Calculated properties

[HSE06+BSE] BaSrCaWO6 [No. 216]: binding energy of the lowest direct exciton = 1.169 eV, refractive index at 589 nm with excitons = 2.139
[HSE12s] Hf2MoAu [No. 123]: lowest optical phonon at the zone centre (negative if imaginary) = 68.69 cm⁻¹
[GGA-PBEsol] HfZr5Ga3N3 [No. 8]: energy of formation = -1.2 eV per atom
[HSEsol+SOC] ZrTiNb2N4 [No. 25]: calculated band gap = 0.0 eV
[SevenNet-l3i5 (machine-learned potential)] CsAcF4 [No. 123], uniaxial [001] strain of +3%, laterally clamped: energy relative to the unstrained cell = 3.789 meV/atom, uniaxial stress, positive in tension = 1.801 GPa
[BEEF-vdW] NaLuTe2 [P-3m1] (remark: doubtful: the pseudopotential, basis or grid may have caused an error): lowest optical phonon at the zone centre (negative if imaginary) = 24.93 cm⁻¹
[HSE] SnBi3 [No. 25] (remark: without LO-TO splitting): top optical phonon = 98 cm⁻¹
[SCAN] Nb4VW3Al4 [No. 10] (remark: doubtful: it includes the strain energy of another functional's geometry): energy of formation = -0.2 eV per atom
[AM05] Ga3AlN4 [I-42m], -4.5% uniaxial strain along [001]: calculated smallest direct gap = 2.399 eV [measured: Ga3AlN4 (alloy, P63mc): band gap = 3.95 eV (film, 106 nm, 300 K, spectroscopic ellipsometry)]
[SevenNet-0 (machine-learned potential)] YIn5Bi2O14 [No. 12]: shear modulus (Hill average) = 49.71 GPa, Young's modulus (Hill average) = 134.1 GPa, highest zone-centre vibration of the computed cell = 695.7 cm⁻¹, Poisson's ratio (Hill average) = 0.349, longitudinal speed of sound in a polycrystal = 5.425 km/s, transverse speed of sound in a polycrystal = 2.614 km/s
[GGA-PBEsol] AgSnSb2 [No. 65]: bulk modulus = 66 GPa
[PET-OMat-S (machine-learned potential)] C15 TaV2 [No. 227], -3% strain applied along the [110] axis (remark: without LO-TO splitting): top optical phonon = 358 cm⁻¹
[GGA-PBEsol] MgSn4Se5 [No. 166]: lowest optical phonon at the zone centre (negative if imaginary) = 41.34 cm⁻¹
[GGA-PBEsol] MgLaIrGe2 [No. 119]: volume = 19 Å³ per atom
[WC] RbRhO2 [R-3m] (remark: doubtful: it includes the strain energy of another functional's geometry): energy of formation = -1.0 eV per atom
[HSE] CsIF6 [R-3], +2% biaxial strain in the (10-10) plane: calculated smallest direct gap = 5.295 eV